Q: What does r2SCAN meta-GGA give for Zr₈O₂N₇ (No. 166)?
A: The cell volume per atom is 12.2 Å^3/atom.

Task: estimate the HSE06 hybrid DFT result for HgBaO₂ (No. 193).
Answer: cell volume per atom 21.9 Å^3/atom
When HgBaO2 (P6322) is measured, the volume is 20.59 Å³/atom (diffraction).

Task: estimate the r2SCAN meta-GGA result for Nb₆Ra₄O₁₃ (No. 107).
Answer: cell volume per atom 14.7 Å^3/atom

Q: What does DFT (PBEsol) give for AlMnSi (No. 129)?
A: The cell volume per atom is 11.9 Å^3/atom.

Task: estimate the r²SCAN+rVV10 result for Y5Te4Se4 (P2/m).
Answer: cell volume per atom 31.6 Å^3/atom

Task: estimate the HSE06 hybrid DFT result for Cs₃RbSO₄Te (No. 26).
Answer: cell volume per atom 29.6 Å^3/atom

Task: estimate the r²SCAN+rVV10 result for VHfTe (No. 129).
Answer: cell volume per atom 22.2 Å^3/atom

Q: What does HSE06 hybrid DFT give for HfBa₂GeO₆ (No. 225)?
A: The cell volume per atom is 13.0 Å^3/atom.